Simulation summary

- layered LiCrO2 in R-3m: PBEsol (remark: not the ground state) maximum atom-resolved spin moment 2.805 μ_B; vs lab value: ordered moment = 2.68 μB (for Cr, give or take 0.13)
- BaCaMnO₄ in I4mm, tetragonal, +1.5% uniaxial strain along [001]: PBEsol maximum atom-resolved spin moment 2.359 μ_B, energy relative to the unstrained structure 0.822 meV atom⁻¹, uniaxial stress (tension positive) 1.295 GPa
- Pr2O2S in P-3m1, +1.5% biaxial strain in the (11-20) plane, other dimensions held: MGGAC maximum atom-resolved spin moment 1.861 μ_B
- MgNi₂O₃ in C2/m, monoclinic: HSE06 maximum atom-resolved spin moment 1.738 μ_B